DFT results

We ran MVS on a 2D slab of rhombohedral MgPSe₃ (space group No. 148) (number of layers: 1) and found that its ionization potential is 6.5 eV. When Pd at the Rh position (site 1 of 2) in hexagonal RhAl₂ (space group No. 189) (5.56% Pd-doped) is calculated with HISS, the density of states within about 0.4 eV of the Fermi level is 0.210 states/eV per atom. We ran DFT (PBEsol) on the (110) surface plane of B2 PtAl (space group No. 221) (thickness t = 10.8 Å) and found that its surface energy is 1.2 J/m². Measurements on MgTa2O6 (P42/mnm) find an optical gap of 4.28 eV (at an unstated temperature, from the absorption edge in transmission, on a single crystal). We ran PBEsol0 on Ge at the Mg position in trirutile-type MgTa₂O₆ (1 of 4 replaced) and found that its calculated widest gap near the Fermi level is 2.619 eV and its calculated gap between filled and empty levels is 2.619 eV. We ran AM05 on Sb substituting for Bi in Cu2BiO4 (space group C2/c) (1 in 4) (remark: doubtful: it includes the strain energy of another functional's geometry) and found that its substitution energy is 0.0 eV. We ran DFT (LDA) on the (100) surface of Ti2VSi2 (space group P4/mbm) (9.6 Å film) (remark: doubtful) and found that its work function is 4.3 eV. We ran DFT (r2SCAN) on Se substituting for Bi in SrZnBiF (space group P4/nmm) (1 in 8) and found that its lattice constant a is 4.405 Å, its lattice constant c is 9.271 Å, its mean distance from the doped site to its 4 nearest neighbours is 2.690 Å and its change in volume per atom is -1.241 %. We ran r2SCAN+SOC on the (0001) surface plane of rhombohedral Nb₃C₂ (space group No. 167) (thickness t = 10.0 Å) and found that its work function is 4.7 eV. When the (10-10) surface plane of hexagonal Ni₃Sn (space group No. 194) (thickness t = 4.5 Å) is calculated with r2SCAN+rVV10 (remark: doubtful: it includes the strain energy of another functional's geometry), the surface energy is 1.7 J/m². When Se at the Cd position in chalcopyrite CdSiP₂ (1 of 10 replaced) is calculated with DFT (r2SCAN), the lattice constant a is 5.749 Å, the lattice constant c is 10.31 Å, the mean distance from the doped site to its 4 nearest neighbours is 2.670 Å and the change in volume per atom is 0.286 %. We ran r2SCAN+rVV10 on Cu at the Li position (site 2 of 2) in hexagonal LiO (space group No. 194) (25% Cu-doped) and found that its net spin moment of the cell is 2 μB and its largest spin moment on one atom is 0.795 μB. When the (100) surface plane of tetragonal YScSi (space group No. 139) (thickness t = 8.3 Å) is calculated with AM05, the work function is 2.3 eV. We ran DFT (PBEsol) on the (11-20) surface plane of rhombohedral ordered In₀.₆Al₀.₄P₀.₆Sb₀.₄ (space group No. 160) (thickness t = 6.3 Å) and found that its surface energy is 0.6 J/m². We ran DFT (r2SCAN) on orthorhombic Ca₃ZnPS₂Cl (space group No. 71) and found that its mean distance from Zn to its 6 nearest neighbours is 2.778 Å. We ran MACE-MPA-0 (machine-learned potential) on monoclinic Zr₃Ta₂C₅ (space group No. 12) and found that its formation energy is -0.8 eV per atom. When Y at the Zr position in monoclinic ordered Zr₀.₅Ti₀.₅Te₂ (space group No. 10) (1 of 4 replaced) is calculated with r2SCAN+rVV10, the density of states within about 0.4 eV of the Fermi level is 0.289 states/eV per atom. We ran DFT (LDA) on Se substituting for Te (site 1 of 2) in Sc4SbTe3 (space group C2/m) (1 in 18) (remark: doubtful: it includes the strain energy of another functional's geometry) and found that its substitution energy is -0.8 eV. When monoclinic Ni₈CuAu₂ (space group No. 12) is calculated with PET-OMat-S (machine-learned potential), the volume is 12 Å³ per atom. When stannite Cu₂CdGeS₄ is calculated with DFT (PBEsol), the elastic constant C13 is 67.66 GPa, the elastic constant C33 is 99.37 GPa, the elastic constant C44 is 39.47 GPa, the Poisson's ratio (Hill average) is 0.339, the longitudinal speed of sound in a polycrystal is 5.044 km/s and the transverse speed of sound in a polycrystal is 2.488 km/s. When neutral antisite S on the Si sublattice in monoclinic Sc₅SiS₅ (space group No. 12) (44-site supercell) is calculated with hybrid DFT (HSE06), the density of states within about 0.4 eV of the Fermi level is 0.226 states/eV per atom. When monoclinic ordered In₀.₅Ga₀.₁Al₀.₄P₀.₆Sb₀.₄ (space group No. 8) is calculated with DFT (r2SCAN), the density is 4.462 g/cm³, the mean distance to the nearest neighbour is 2.525 Å, the lattice constant a is 34.69 Å, the lattice constant b is 4.222 Å, the lattice constant c is 7.261 Å and the β of the conventional cell is 94.12 °. We ran DFT (r2SCAN) on monoclinic Ru₂IrRhCo (space group No. 15) (remark: doubtful: it includes the strain energy of another functional's geometry) and found that its energy of mixing from Ru2Rh2Co and Ru2Ir2Co in the Immm structure is -4.812 meV/atom. We ran PET-OMat-S (machine-learned potential) on Mg at the Ag position in hexagonal Co₂AgAl (space group No. 187) (1 of 9 replaced) and found that its substitution energy is -1.0 eV. We ran hybrid DFT (HSE06) on orthorhombic Pb₃Sn₂SeTe₄ (space group No. 44) and found that its calculated band gap is 0.6 eV. When the (001) surface plane of monoclinic In₃SnBi (space group No. 12) (thickness t = 10.6 Å) is calculated with hybrid DFT (HSE06), the calculated band gap is 0.0 eV. We ran DFT (r2SCAN) on the (100) surface plane of monoclinic Ca₂RhF₈ (space group No. 12) (thickness t = 9.0 Å) and found that its surface energy is 0.5 J/m². We ran hybrid DFT (HSE06) on the (10-11) surface plane of trigonal Hf₂CN₄ (space group No. 164) (thickness t = 8.5 Å) and found that its calculated smallest direct gap is 4.069 eV. When W3Cr (space group Fm-3m) is calculated with SevenNet-l3i5 (machine-learned potential) (remark: without LO-TO splitting), the highest zone-center phonon frequency is 147 cm⁻¹. When Au at the Ca position in cubic CaSiO₃ perovskite (1 of 8 replaced) is calculated with DFT (PBEsol) (remark: doubtful: the moment doesn't fit the electron count, so bands are partly filled on this k-mesh), the net spin moment of the cell is 0.672 μB and the largest spin moment on one atom is 0.265 μB. When tetragonal ScGeO (space group No. 129) is calculated with WC, the density of states within about 0.2 eV of the Fermi level is 0.197 states/eV per atom. When In at the Zr position in trigonal WZrSe₃Te (space group No. 164) (16.7% In-doped) is calculated with r2SCAN+rVV10, the density of states within about 0.4 eV of the Fermi level is 0.237 states/eV per atom. We ran DFT (PBEsol) on TiVCrMn (space group P4mm) and found that its elastic constant C13 is 135.5 GPa, its elastic constant C33 is 359.2 GPa, its elastic constant C44 is 62.49 GPa, its Poisson's ratio (Hill average) is 0.334, its longitudinal speed of sound in a polycrystal is 6.828 km/s and its transverse speed of sound in a polycrystal is 3.408 km/s.